* Ba6SiGeO2 [No. 123]: HSE06 E_f -1.30 eV/atom
* ScInSe2 [No. 164], cell parameters taken from ScInTe2: r²SCAN B_0 18 GPa
* VWCN [P3m1]: PBEsol electronic DOS in a window of about ±0.2 eV centered on the Fermi energy 0.545 states/eV per atom
* LaCuPO [No. 166]: MACE-MPA-0 (machine-learned potential) B_0 113 GPa
* NiAg5In4 [No. 12], +2.4% (001) biaxial strain: r2SCAN+SOC electronic DOS in a window of about ±0.2 eV centered on the Fermi energy 0.424 states/eV per atom
* La2NiFeSi4 [No. 38]: r²SCAN net magnetization 0.25 μB/atom
* BeMg2SSe2 [No. 44]: PBEsol B_0 60 GPa
* InGa2 [I4/mmm], +2% biaxial strain in the (001) plane: PET-OMat-S (machine-learned potential) cell volume per atom 22.5 Å³/atom
* V2Cr2Al5 [No. 71]: rVV10 cell volume per atom 14.1 Å³/atom
* MnAgCuAl [No. 216], +2% (001) biaxial strain: PBEsol+DMFT calculated electronic band gap 0.00 eV
* Ba3V2O8 [R-3m]: HSE06+BSE E_b (lowest direct exciton) 1.929 eV, E_opt (first bright exciton) 4.065 eV, refractive index at λ = 589 nm from the Bethe–Salpeter equation 2.013
* Hf2N2Se [No. 71]: optB86b-vdW (remark: without LO-TO splitting) highest-frequency Γ mode without LO–TO splitting 672 1/cm
* AuSb3O6 [P2/m]: WC lowest q = 0 optical phonon frequency ν_opt (minus sign if imaginary) 26.31 1/cm
* CBrN [No. 107]: r2SCAN+rVV10 calculated electronic band gap 5.40 eV
* PbHg3SeTe3 [No. 25]: r²SCAN E_f -0.22 eV/atom
* Ru3CuGa4 [No. 166], at p = 4 GPa: AM05 electronic DOS in a window of about ±0.2 eV centered on the Fermi energy 0.270 states/eV per atom
* Ag4Y3SbO4S4 [No. 107]: TM (remark: doubtful: it includes the strain energy of another functional's geometry) E_f -1.72 eV/atom
* CdHg3STe3 [No. 25]: PBEsol E_f -0.22 eV/atom
* uranium arsenide (UAs) [No. 194], starting from the NiAs-type structure: r²SCAN (remark: doubtful: the cell isn't fully relaxed) lowest q = 0 optical phonon frequency ν_opt (minus sign if imaginary) 76.83 1/cm
* Cr6GaGe [No. 200]: PBEsol cell volume per atom 11.7 Å³/atom
* C8H32B6CrO2 [No. 14]: rVV10 (remark: not the ground state; without LO-TO splitting) highest-frequency Γ mode without LO–TO splitting 3063 1/cm
* In4GaP3As2 [No. 44], (001)-plane biaxial strain: +2%, cell clamped out of plane: HSE06 average nearest-neighbor distance ⟨d_NN⟩ 2.540 angstrom, shortest Ga nearest-neighbour distance 2.416 angstrom, distance from Ga to its farthest first-shell neighbor 2.498 angstrom
* PbCd6S7 [No. 160]: r²SCAN cell volume per atom 26.7 Å³/atom
* HgZn3S2Se2 [No. 25]: r2SCAN+rVV10 calculated electronic band gap 1.05 eV
* NiCo4Pd [No. 156], cell parameters taken from PtCo4Pd: r²SCAN electronic DOS in a window of about ±0.2 eV centered on the Fermi energy 0.745 states/eV per atom, spin polarization near the Fermi level -65.17 %, maximum spin magnetic moment on a single atom 2.106 μB
* post-perovskite ferric oxide, +2.4% (010) biaxial strain: PET-OMat-S (machine-learned potential) cell volume per atom 10.2 Å³/atom [experiment: unstrained Fe2O3 (R-3c): volume 10.09 Å³/atom (diffraction)]
* Pt3Co3Al2 [No. 47]: PBEsol lowest q = 0 optical phonon frequency ν_opt (minus sign if imaginary) 67.55 1/cm
* PdNiInSn [No. 99]: PBEsol electronic DOS in a window of about ±0.2 eV centered on the Fermi energy 0.373 states/eV per atom, ⟨v_F⟩ 6.677 10⁵ m/s
* Sb2S2Se [R3m]: vdW-DF cell volume per atom 28.6 Å³/atom
* Cu5Ge [No. 155], +0.75% [11-20] uniaxial strain: PBEsol calculated electronic band gap 0.00 eV
* Fe6GaSn [No. 187]: SevenNet-l3i5 (machine-learned potential) cell volume per atom 13.1 Å³/atom
* RuGaCl6 [R-3], -1.5% biaxial strain in the (0001) plane: CHGNet 0.3.0 (machine-learned potential) cell volume per atom 21.6 Å³/atom